First-principles data

Fe3Cr in R-3m, No. 166 | MEAM (force field) | average volume per atom 11.8 Å³ per atom
Al4InSb2As3 in I-4m2, No. 119 | r²SCANh+SOC | average volume per atom 26.3 Å³ per atom
CuCoP2O7 in C2 | SevenNet-0 (machine-learned potential) | average volume per atom 11.2 Å³ per atom [observed: CuCoP2O7 (P1): volume = 10.79 Å³/atom (293 K, diffraction)]
Al3NiPt2 in Ibam, No. 72 | PBEsol | average volume per atom 16.3 Å³ per atom
PdCuZn4 in C2/m | HSE06 | average volume per atom 14.0 Å³ per atom
MnP-type molybdenum monoarsenide, -2% (001) biaxial strain | PBEsol | average volume per atom 15.5 Å³ per atom
CuAgTa in P4/nmm, No. 129 | PET-OMat-S (machine-learned potential) | average volume per atom 16.0 Å³ per atom
Sn3Ti3Ta2Zr in Amm2, No. 38 | HSE06 | average volume per atom 19.3 Å³ per atom
PbSiGe2 in Pmm2, No. 25, -1.5% (001) biaxial strain | PBEsol | average volume per atom 25.6 Å³ per atom
C26H16S2 in P2/c, No. 13 | SevenNet-0+D3(BJ) (machine-learned potential) (remark: doubtful: it relaxed to a cell whose proportions differ from the given one's by over 8%) | average volume per atom 10.3 Å³ per atom [observed: volume = 10.57 Å³/atom (173 K, diffraction)]
C4H10N2O4 in P212121, at 8 GPa | HSE06+D3(BJ) | average volume per atom 6.5 Å³ per atom [observed: C4H10N2O4 (P212121) at ambient pressure: volume = 8.11 Å³/atom (diffraction)]
Fe4IrPdGe2 in P-4m2 | HSE06 (remark: doubtful: it relaxed to a cell whose proportions differ from the given one's by over 8%) | average volume per atom 13.3 Å³ per atom